Computed values

Crystal  Space group  Theory  Remark  E_f [eV per atom]  measured
rhombohedral LuInSe2  R-3m, rhombohedral  r²SCAN  -  -1.4  -
orthorhombic ordered Zr0.5Ti0.5Si  Amm2, orthorhombic  optB88-vdW  -  -0.7  -
InAuAs2  P2/m  PBEsol  -  -0.1  -
CsRbBr4  C2/m  SG4  -  -1.3  -
rhombohedral Rb2AuI  R3m, rhombohedral  HSE06  -  -0.9  -
K2Na2SeTe  P4mm  WC  doubtful: it includes the strain energy of another functional's geometry  -1.0  -
orthorhombic WZr2TiN4  Pmm2, orthorhombic  PBEsol  -  -1.4  -
LiVCoAl  F-43m  vdW-DF-cx  -  -0.2  -
Ag4Zn2Si2Se3S5  P1  PBEsol  -  -0.4  -
orthorhombic AuSn2  Pnnm, orthorhombic  r²SCAN-L  doubtful: it includes the strain energy of another functional's geometry  0.0  AuSn2 (Pbca): formation enthalpy = -42.61 kJ/mol, or -0.1472 eV/atom (solution calorimetry)
Mn2FePt9  P-3m1  LDA  doubtful: it includes the strain energy of another functional's geometry  -0.2  -
trigonal Sb3AlN3P  P3m1, trigonal  PBEsol  -  0.4  -
trigonal BaSrZn2Sn2  P-3m1, trigonal  LDA  -  -0.6  -
trigonal CrHfAs2  P-3m1, trigonal  SevenNet-0 (machine-learned potential)  -  -0.6  -
hexagonal LaPd2Al  P6_3/mmc, hexagonal  SevenNet-l3i5 (machine-learned potential)  -  -0.9  -
orthorhombic LaBr2I  Cmcm, orthorhombic  PBEsol  -  -2.0  -
trigonal CsKAg2Te2  P-3m1, trigonal  PBEsol+D3(BJ)  -  -0.6  -
tetragonal In4PbS3  I4/mmm, tetragonal  r²SCAN  -  -0.4  -
tetragonal GdSnS  P4/nmm, tetragonal  MS-PBEl  doubtful: it includes the strain energy of another functional's geometry  -1.1  -
cubic TaCoCuAl  F-43m, cubic  PBEsol  -  -0.3  -
rhombohedral TiSn3S6Se2  R-3m, rhombohedral  PBEsol  -  -0.6  -
monoclinic Au2HgSiS3Se  Cm, monoclinic  r²SCAN  -  -0.3  -
monoclinic BaSrCaB2O6  Cm, monoclinic  LDA  doubtful: it includes the strain energy of another functional's geometry  -3.2  -
tetragonal LaYGeMoO8  I-4, tetragonal  r²SCAN+D3(BJ)  -  -2.9  -
orthorhombic Rb2Li2CaZnSe4  C222, orthorhombic  r²SCAN+D3(BJ)-ATM  -  -1.4  -
monoclinic ordered Sn0.125Ge0.125Si0.75  Cm, monoclinic  MACE-MPA-0 (machine-learned potential)  -  0.1  -
In5AlN6  P-4m2  LDA  -  -0.4  -
trigonal CsTaTeO6  P312, trigonal  RPA@r²SCAN  -  -2.1  -
tetragonal Y3CoNi2  P4/mmm, tetragonal  HSE06  -  -0.4  -
orthorhombic indium monotelluride (InTe)  Fmm2, orthorhombic  optPBE-vdW  -  -0.3  InTe (I4/mcm): formation enthalpy = -17.2 kcal/mol (298 K)
orthorhombic TiAg2  Cmmm, orthorhombic  rSCAN  doubtful: it includes the strain energy of another functional's geometry  0.1  -
YScCTe  P-3m1  HSE06  -  -1.0  -